Simulation summary

Mg2CoPtSb2 (space group P-4m2) by PET-OMat-S (machine-learned potential) => average volume per atom 20 Å³/atom
Ir2BaAs2 (space group I4/mmm, #139) by HSE06 => average volume per atom 21 Å³/atom
AlGaNAs (space group P2221, #17), biaxially strained by +1% in the (010) plane by PBEsol => average volume per atom 16 Å³/atom
GaLa2Si2Ge (space group P-6m2, #187) by PBEsol => average volume per atom 22 Å³/atom
TaW2Ge6 (space group C222) by r²SCAN => average volume per atom 15 Å³/atom
Ru2SrGeAs (space group I4mm, #107), biaxially strained by +2% in the (001) plane by PET-OMat-S (machine-learned potential) => average volume per atom 20 Å³/atom
PtRh2YB (space group P4/mmm, #123) by SCAN => average volume per atom 15 Å³/atom
La2AgAu (space group Amm2) by r²SCAN => average volume per atom 28 Å³/atom
InMgZr2 (space group I4/mmm, #139) by BEEF-vdW => average volume per atom 22 Å³/atom
B33 TiNi by PBEsol => average volume per atom 13 Å³/atom; vs expt.: TiNi (P21/m): volume 13.70 Å³/atom (diffraction)
Al4Cu5Ta (space group P4/mmm, #123) by AM05 => average volume per atom 13 Å³/atom
SiSnO4 (space group P21/c) by TM => average volume per atom 10 Å³/atom
Zn2Hg2MgSe5 (space group Imm2, #44) by LDA => average volume per atom 25 Å³/atom
AgNCO (space group Cmcm, #63) by MACE-MPA-0+D3(BJ) (machine-learned potential) (remark: doubtful: it relaxed to a cell whose proportions differ from the given one's by over 8%) => average volume per atom 16 Å³/atom
Sn2Ir2Al (space group P-3m1, #164) by r²SCAN => average volume per atom 18 Å³/atom
Sc4Lu (space group I4/mmm, #139) by PBEsol => average volume per atom 24 Å³/atom